Simulation summary

- trigonal Hf<sub>2</sub>Ni<sub>9</sub>Sn intermetallic (P-3m1): PBEsol density 11.18 g/cm³, energy above competing phases 18 meV/atom, states at Fermi level 0.14 per eV per atom
- Mg3TaO5 (Cm): r2SCAN volume 10.8 Å³ per atom
- monoclinic indium tin sulfide (In<sub>2</sub>Sn<sub>7</sub>S<sub>21</sub>) (Cm): a learned potential, on a structure that the potential relaxed and DFT didn't volume by a learned potential, on a structure that it relaxed and DFT didn't 27.34 Å³ per atom, formation energy by a learned potential, on a structure that it relaxed and DFT didn't -0.418 eV per atom, energy above rivals by a learned potential, on a structure that it relaxed and DFT didn't 71 meV per atom
- orthorhombic cobalt nickel boride (Co<sub>2</sub>NiB<sub>2</sub>) (Pnnm): r2SCAN net moment 0.00 μB per atom
- monoclinic cobalt indium phosphide (Co<sub>3</sub>In<sub>2</sub>P<sub>4</sub>) (P2<sub>1</sub>/m): r2SCAN+rVV10 density 6.28 g/cm³, energy above competing phases 129 meV/atom, cohesive energy 4.13 eV/atom, states at Fermi level 0.37 per eV per atom
- Y6Ni2Ag (Immm), (101) surface, no spin: r2SCAN surface energy 1.07 J/m²
- hexagonal hafnium molybdenum oxide (HfMo<sub>3</sub>O<sub>6</sub>) (P6<sub>3</sub>/mcm): r2SCAN net moment 0.00 μB per atom
- tetragonal cadmium indium tin arsenide (CdIn<sub>2</sub>SnAs<sub>4</sub>) (I-42m): r2SCAN+rVV10 energy of formation -0.27 eV per atom
- tetragonal tungsten telluride (W<sub>3</sub>Te) (P4/nmm): r2SCAN bulk modulus 68 GPa
- monoclinic scandium niobium nitride (ScNb<sub>2</sub>N<sub>3</sub>) (C2/m), no spin: r2SCAN volume 11.8 Å³ per atom
- TaNb2C3 (C2/m): r2SCAN volume 11.2 Å³ per atom
- rutile VO<sub>2</sub>: r2SCAN+U volume 9.8 Å³ per atom [experiment: volume 9.77 Å³/atom (diffraction)]
- Cu5MnSc6O13 (P-6m2): r2SCAN+U (remark: the magnetic order is undecided) net moment 0.00 μB per atom
- monoclinic nickel palladium boride (Ni<sub>2</sub>Pd<sub>16</sub>B<sub>3</sub>) (C2/m): r2SCAN shear modulus 45 GPa, Young's modulus 124 GPa
- rhombohedral titanium niobium nitride (TiNbN<sub>2</sub>) (R-3m): r2SCAN volume 10.1 Å³ per atom
- Cu2Se (P-1), no spin: r2SCAN+rVV10 energy of formation -0.11 eV per atom [experiment: Cu2Se (α): formation enthalpy -59.3 kJ/mol (298.15 K, direct synthesis calorimetry)]
- monoclinic BNO<sub>4</sub> (P2<sub>1</sub>), (001) slab: r2SCAN+rVV10 ionization potential 8.65 eV
- triclinic ZnB4Sb3 (P1): r2SCAN+rVV10 density 5.45 g/cm³, energy above competing phases 71 meV/atom, cohesive energy 4.36 eV/atom, states at Fermi level 0.09 per eV per atom
- Fe3O4(OH)·2H2O (Cc): r2SCAN+U+rVV10 energy of formation -1.35 eV per atom
- cubic LiMn<sub>3</sub> intermetallic (Fm-3m): r2SCAN bulk modulus 54 GPa
- orthorhombic CuF<sub>2</sub>·2H<sub>2</sub>O (Pna2<sub>1</sub>): r2SCAN net moment 0.00 μB per atom
- Ta2MnCo3 (P63/mmc), (10-10) surface: r2SCAN+rVV10 work function 4.52 eV
- tetragonal VSbO<sub>4</sub> (I4<sub>1</sub>md): r2SCAN+U (remark: not an altermagnet) spin polarisation of a current along its best direction 0.00 %, largest altermagnetic splitting 0.00 eV, mean altermagnetic splitting 0.000 eV
- monoclinic hafnium palladium phosphide (Hf<sub>3</sub>Pd<sub>4</sub>P<sub>4</sub>) (Pm), (210) slab: r2SCAN surface energy 1.25 J/m²
- orthorhombic aluminum rhodium zirconium oxide (AlRhZrO<sub>5</sub>) (Pbam): r2SCAN energy of formation -2.54 eV per atom
- Cu3VO4 (C2/c): r2SCAN energy of formation -1.37 eV per atom
- rhombohedral copper nickel ruthenium oxide (CuNiRu<sub>2</sub>O<sub>6</sub>) (R3): r2SCAN+U energy of formation -1.10 eV per atom
- monoclinic zirconium ruthenium oxide (ZrRu<sub>2</sub>O<sub>5</sub>) (C2/c): r2SCAN calculated least direct gap 0.18 eV
- monoclinic GeRuO<sub>4</sub> (P2<sub>1</sub>/m): r2SCAN density 6.61 g/cm³, energy above competing phases 3 meV/atom, cohesive energy 5.09 eV/atom
- triclinic VMgYO<sub>4</sub>F<sub>2</sub> (P-1), no spin: r2SCAN density 3.68 g/cm³, cohesive energy 5.99 eV/atom
- CaMnBeP2 (P-3m1): r2SCAN density 3.12 g/cm³, energy above competing phases 29 meV/atom, cohesive energy 4.07 eV/atom
- triclinic indium molybdenum oxide (InMoO) (P-1): r2SCAN net moment 0.00 μB per atom